We ran r2SCAN meta-GGA on a Cu substitutional on Ru (Cu(Ru)) in marcasite-type ruthenium diantimonide [Pnnm] (sublattice concentration 1/8) (remark: doubtful: the moment doesn't fit the electron count, so bands are partly filled on this k-mesh) and found that its M_tot per cell is 0.525 Bohr magnetons and its largest single-site spin moment (m_max) is 0.175 Bohr magnetons.
When TiFe2Ni3O8 (titanium iron nickel oxide) [C2/m] is calculated with DFT (PBEsol) (remark: doubtful), the electronic density of states near the Fermi level (within about 0.4 eV) is 0.599 states/eV per atom, the spin polarisation near the Fermi level is -81.81 %, the largest single-site spin moment (m_max) is 1.147 Bohr magnetons and the mixing energy relative to Fe3Ni3O8 and Ti3Ni3O8 in the R-3m structure is 3.149 meV per atom.
When HfNb3Al2C2 (hafnium niobium aluminum carbide) [P3m1] is calculated with DFT (PBE), the electronic density of states near the Fermi level (within about 0.4 eV) is 0.360 states/eV per atom.
When the (010) surface plane of Sc2AlInN4 (scandium aluminum indium nitride) [Cm] (7.8 Å slab) is calculated with r2SCAN+D3(BJ)-ATM, the electron affinity is 3.35 eV.
When the (100) surface plane of Pb4SnSe5 (lead tin selenide) [I4/mmm] (8.8 Å slab) is calculated with r2SCAN meta-GGA (remark: doubtful: it includes the strain energy of another functional's geometry), the E_surf is 0.30 J m-2.
When a nanosheet of Bi4AsTe4Cl [C2/m] (N = 2 layers) is calculated with PBE+D3, the electron affinity is 4.62 eV.
We ran DFT (PBE) on the (010) surface plane of HfTiS4 (hafnium titanium sulfide) [Pc] (6.2 Å slab) and found that its electron affinity is 5.34 eV.
We ran revPBE+D3 on a slab cut parallel to the (110) plane of aluminum arsenide (~14 Å thick, outermost As replaced by P) and found that its ionisation energy is 5.20 eV.
When Rb2N2O3Se2S [Pm] is calculated with DFT (PBEsol) (remark: doubtful), the hole eff. mass (directional harmonic avg.) is 2.910 m0.
We ran DFT-LDA on a nanosheet of Pt4SeS7 [P3m1] (N = 2 layers) (remark: doubtful) and found that its ionisation energy is 5.78 eV.
When Al6SbP2As3 (10-10) [P31m] (6.0 Å slab) is calculated with HSE06@PBE, the computed direct band gap is 1.773 eV.
When lithium thiogallate (100) [Pmn21] (17.1 Å slab) is calculated with r2SCAN meta-GGA, the electron affinity is 3.71 eV.
We ran DFT (PBEsol) on magnesium germanium nitride [R3m] (remark: without LO-TO splitting) and found that its maximum zone-center phonon frequency (no LO-TO splitting) is 820 cm^-1.
When 3C-gallium phosphide (110) (9.6 Å slab) is calculated with r2SCAN meta-GGA, the electron affinity is 4.30 eV. When it is measured, the electron affinity is 3.74 eV ((110) face, photoemission ionisation energy less the band gap).
We ran PET-OMAD-S (machine-learned potential) on Sr3CaPb12 [Im-3m] and found that its bulk modulus K is 38 GPa.
We ran r2SCAN meta-GGA on Co substituting for Fe (site 2 of 3) in NiFe [C2] (16.7% Co) and found that its electronic density of states near the Fermi level (within about 0.4 eV) is 0.700 states/eV per atom, its spin polarisation near the Fermi level is -61.89 %, its M_tot per cell is 20.25 Bohr magnetons and its largest single-site spin moment (m_max) is 3.009 Bohr magnetons.